First-principles data

Compound & Symmetry & Case & Functional & Remark & Volume [Å³/atom] & lab value \\
\hline
NiNbTa & Fmmm, #69 & - & DFT (r2SCAN) & - & 15.5 & - \\
AlAu & Cmcm, #63 & - & PET-MAD-S 1.6 (machine-learned potential) & - & 17.0 & - \\
AlNi4U & F-43m, #216 & - & DFT (PBEsol) & - & 13.1 & - \\
Ta3As4 & I4/mmm, #139 & - & DFT (PBEsol) & - & 16.6 & - \\
WInOBr4 & C2/m & - & r²SCAN+rVV10 & - & 25.5 & - \\
Mn2CoGe & F-43m & - & hybrid DFT (HSE06) & doubtful: the run may have ended in a false, metastable or unconverged electronic or spin state & 13.4 & - \\
Mg2Cd3S4Se & I-4m2 & - & PET-OMat-S (machine-learned potential) & - & 25.7 & - \\
Mo2AgLuO8 & P-3m1, #164 & - & hybrid DFT (HSE06) & - & 16.9 & - \\
C12H12O4 & C2/m, #12 & at a pressure of 4.5 GPa & DFT-LDA & - & 6.9 & C12H12O4 (C2/m) at ambient pressure: volume = 9.20 Å³/atom (293 K, diffraction) \\
Zn2CuCdSe4 & I-42m, #121 & - & DFT (r2SCAN) & - & 23.5 & - \\
Ag3AuZn & P1, #1 & - & PET-MAD-S 1.6 (machine-learned potential) & - & 16.8 & - \\
AlGa4BAs6 & P3m1, #156 & - & DFT (r2SCAN) & - & 21.3 & - \\
Hg6Mg2S5Se3 & P3m1, #156 & - & DFT (r2SCAN) & - & 26.5 & - \\
B1 InAs & - & - & DFT (PBEsol) & - & 22.6 & InAs (F-43m): volume = 27.79 Å³/atom (diffraction) \\
NiInF6 & R-3, #148 & treated as non-magnetic & DFT (PBEsol) & - & 12.8 & - \\
SnAl4GeTe2 & I-4, #82 & uniaxial strain ε = -1.2% along [110] & DFT (PBEsol) & - & 28.1 & - \\